Calculated properties

PBEsol gives VTa (space group Cmmm) a volume of 16 Å³ per atom.
PBE gives ScN (space group P-6m2) a volume of 12 Å³ per atom. In experiments on ScN (Fm-3m), the volume is 11.46 Å³/atom (diffraction).